DFT results

crystal	symmetry	system	observed	functional	average volume per atom [Å^3/atom]
C7H7NO3S	P-1	-	volume = 10.10 Å³/atom (120 K, diffraction)	r2SCAN+rVV10	9.6
Co5Te8	C2/m	-	-	GGA-PBEsol	20.3
GaAl3P2Sb2	Amm2	-	-	r2SCAN+D3(BJ)	24.2
Nb2Mo3Se10	Cm	-3.6% biaxial strain parallel to (001)	-	r2SCAN+rVV10	19.9
MgZrHg	P4/nmm	-	-	DFT-LDA	20.4
Pt2Pd5	C2/m	-2% biaxial strain in the (001) plane	-	r²SCAN	14.9
PtPdRu6Si4	Pm	-	-	PET-OMat-S (machine-learned potential)	13.5
V2Ni3Zn	P4/mmm	-	-	PET-OMat-S (machine-learned potential)	11.9
Ti3Ru2Fe	P4/mmm	-	-	r²SCAN	13.9
Sc2In2Al3Sb7	Cm	-	-	r²SCAN	25.7
CrFeIr2	Pmmm	-	-	DFT-LDA	12.3
TiMnRhGe	F-43m	-	-	r²SCAN	13.1
Cs2NiRhS4	P2/c	-	-	GGA-PBEsol	21.2
NiAl2	Fm-3m	-	-	r²SCAN	14.9
InTeF	P-1	-	-	r2SCAN+D3(BJ)	25.4
TaW7	P4/mmm	+2% biaxial strain parallel to (100)	-	r²SCAN	16.5
LaGeNO2	Pmma	-	-	r²SCAN	11.5
NaGaCr2O8	C2/m	+3.6% biaxial strain parallel to (100)	-	PET-MAD-S 1.6+D3(BJ) (machine-learned potential)	13.4
titania (TiO2)	P63/mmc	-	TiO2 (P42/mnm): volume = 10.39 Å³/atom (diffraction)	r²SCAN	24.3
C13H6Cl2N3O2	P21/c	-4.5% biaxial strain parallel to (001)	unstrained C13H6Cl2N3O2 (P21/c): volume = 12.42 Å³/atom (293 K, diffraction)	HSE06+D3	11.5
VAg5Zn4	P4/mmm	-	-	GGA-PBEsol	15.1
strontium nickelate (SrNiO3)	P63mc	-	-	PET-OMat-S (machine-learned potential)	12.4
Cd4ZnHgSe5Te	Cm	under uniaxial strain of -1.5% in the [001] direction	-	Stillinger-Weber (force field)	27.6
Ga2B2N3P	R3m	-	-	GGA-PBEsol	10.1